crystal	case	functional	result	experiment
moissanite-6H (SiC)	-	PBE	average volume per atom 10.5 Å³/atom	volume = 10.36 Å³/atom (6-layer polytype, diffraction)
NiAs-type FeS	same cell size and shape as FeSe	PBE	min. optical phonon freq. at Γ (imag. as negative) 34.47 cm^-1	-